Calculated properties

Crystal & Space group & System & lab value & Functional & Remark & top zone-centre optical mode [cm⁻¹] \\
\hline
trigonal Al5 Cu1 & P-3m1 & -4.5% [0001] uniaxial strain, lateral dimensions fixed & - & DFT-PBEsol & without LO-TO splitting & 374 \\
cubic Ca1 Hf1 Nb1 O6 Rb1 & F-43m & - & - & DFT-PBEsol & without LO-TO splitting & 877 \\
trigonal Ba1 Na2 S2 & P-3m1 & - & - & DFT (LDA) & without LO-TO splitting & 229 \\
cubic Fe1 Pd1 V6 & Pm-3 & - & - & SevenNet-l3i5 (machine-learned potential) & without LO-TO splitting & 251 \\
Cs2PdF6 & Fm-3m & - & - & DFT-r2SCAN & without LO-TO splitting & 588 \\
orthorhombic Al1 As1 Ga1 Sb1 & Pmm2 & - & - & DFT-r2SCAN & without LO-TO splitting & 349 \\
rock-salt sodium hydride & - & - & highest zone-centre phonon 500.3 cm⁻¹ (powder, zone-centre TO phonon) & PBE+D3 & without LO-TO splitting & 546 \\
tetragonal CuO (copper monoxide) & P42/mmc & +1.5% shear, axes [110] and [001] & unstrained CuO (monoclinic tenorite, C2/c): highest zone-centre phonon 633.5 cm⁻¹ (powder, in situ Raman) & DFT-PBEsol & without LO-TO splitting & 555 \\